ordered Sn0.8Ge0.2Te (R-3m)
functional: GAM
bulk modulus K: 31 GPa
observed: Sn0.8Ge0.2Te (alloy, Fm-3m): bulk modulus 36.89 GPa (diamond-anvil synchrotron X-ray diffraction at room temperature)

Ag2HfP2 (P-3m1)
functional: HSE06
bulk modulus K: 106 GPa

KTaF6 (R-3)
functional: PBEsol
bulk modulus K: 15 GPa

La2CaAl (P4mm)
functional: PBEsol
bulk modulus K: 29 GPa

PtSn2S3Se3 (P3m1)
functional: rVV10
bulk modulus K: 42 GPa

WRhPt (Imm2)
functional: PET-OMAD-S (machine-learned potential)
bulk modulus K: 297 GPa

CaIn3Zn (I4mm)
functional: PBEsol
bulk modulus K: 49 GPa

Pb2AsI (R-3m)
functional: PBEsol
bulk modulus K: 39 GPa

Ga4Bi3Sb (P-43m)
functional: r2SCAN
bulk modulus K: 45 GPa

TaIr (I41/amd)
functional: PET-OMAD-S (machine-learned potential)
bulk modulus K: 281 GPa

WCoCuAl (P4mm)
functional: PET-OMat-S (machine-learned potential)
bulk modulus K: 185 GPa

Mg2KInS4 (I-42m)
functional: PBEsol
bulk modulus K: 34 GPa

CsLi2Bi (Pmmn)
functional: PET-MAD-S 1.6 (machine-learned potential)
bulk modulus K: 15 GPa

ordered IrGa0.2Al0.8 (P4/mmm)
functional: PET-MAD-S 1.6 (machine-learned potential)
bulk modulus K: 204 GPa

BaSrTeBr2 (P2/m)
functional: HSE06+D3(BJ)
bulk modulus K: 21 GPa

HfZrMoRh (P4mm)
functional: PET-OMat-S (machine-learned potential)
bulk modulus K: 160 GPa